DFT results

[HSE06] O10 Pd1 Pt1 Te4 (P-1), two-dimensional crystal, 1-layer: ionization potential = 5.11 eV
[PBEsol] (11-20) Cd1 Pb1 S1 Se1 surface (R3m), slab thickness = 6.1 Å: ionization potential = 5.19 eV
[r2SCAN] (111) diamond-cubic germanium surface (Fd-3m), 16.6 Å thick hydrogen-passivated film: ionization potential = 4.56 eV
[PBEsol] (100) tetragonal zirconium oxide surface, slab thickness = 7.2 Å: ionization potential = 5.87 eV
[PBEsol] Ta3N5 (Cmcm), (001) surface, 15.4 Å film: ionization potential = 4.76 eV [expt.: Ta3N5 (orthorhombic, Cmcm): ionisation energy = 6.2 eV (nanostructure, UPS)]
[HSE06@PBE] indium gallium phosphide (In₂GaP₃) (Imm2), (010) face, slab thickness = 6.1 Å: ionization potential = 5.43 eV
[WC] (010) brookite titania surface, slab thickness = 4.6 Å: ionization potential = 8.14 eV [expt.: TiO2 (phase not stated): ionisation energy = 7.3 eV]
[LDA] (11-20) ordered AlP₀.₅As₀.₅ surface (P3m1), slab thickness = 7.8 Å: ionization potential = 5.86 eV
[r²SCAN+D4] coloradoite (mercuric telluride), (110) face, slab thickness = 13.8 Å: ionization potential = 4.99 eV [expt.: HgTe (F-43m): ionisation energy = 5.5 eV (photoelectric threshold)]
[PBE+D3(BJ)] Bi2Sb2SeTe5 (Cm), sheet, 2 layers (remark: doubtful): ionization potential = 4.92 eV
[vdW-DF2] (11-20) C2 F1 Sc3 surface (P-3m1), slab thickness = 6.6 Å: ionization potential = 3.01 eV
[PBEsol] Pt1 S1 Se2 Sn1 Te1, neutral Se antisite on the Pt site in a sheet, 36-atom supercell (remark: doubtful): ionization potential = 5.47 eV
[PBE] (110) β-carborundum surface, 6.2 Å thick hydrogen-passivated film: ionization potential = 5.16 eV
[PBE] InGa4As5 (Imm2), (100) surface, 4.1 Å film: ionization potential = 5.20 eV
[PBEsol] Li2HfO3 (C2/m), (100) surface, 9.3 Å film: ionization potential = 6.01 eV
[PBEsol+D3] orthorhombic tridymite (silicon dioxide) (C222₁), (110) face, slab thickness = 4.4 Å: ionization potential = 8.09 eV [expt.: SiO2 (amorphous): ionisation energy = 9.4 eV]